DFT results

Formula & Space group & Case & Functional & Result & observed \\
\hline
ordered W$_{0.25}$Mo$_{0.75}$S$_{1.75}$Te$_{0.25}$ & P3m1 & - & r²SCAN+D3(BJ) & ρ 6.088 g/cc; nearest-neighbor distance averaged over all atoms 2.432 Å; unit-cell parameter a 3.210 Å; lattice parameter c 25.17 Å; mean W-site bond distance (CN = 6) 2.415 Å & - \\
C$_{11}$H$_{7}$N & P2$_{1}$ & (001) plane strained biaxially by +1.5% & PET-MAD-S 1.6+D3(BJ) (machine-learned potential) & volume 10 A^3/atom & unstrained C11H7N (P21): volume = 10.20 Å³/atom (100 K, diffraction) \\